DFT results

| Formula | Symmetry | System | Functional | Result | lab value |
|---|---|---|---|---|---|
| vacancy-ordered double perovskite potassium hexachlorotitanate(IV) | - | (110) slab | r2SCAN+rVV10 | surface energy per unit area 0.20 J/m² | - |
| 2H-WS2 | P63/mmc | (0001) surface | r2SCAN+rVV10 | VBM depth below vacuum 5.72 eV | WS2 (R3m): ionisation energy = 5.74 eV (film, 1 layer) |
| Pt3Cu2Zn | Immm | - | r2SCAN | volume per atom 13.7 Å³/atom | - |
| ThIrSn | P-62m | (11-21) surface | RPBE | E_ads(N) from RPBE -0.98 eV | - |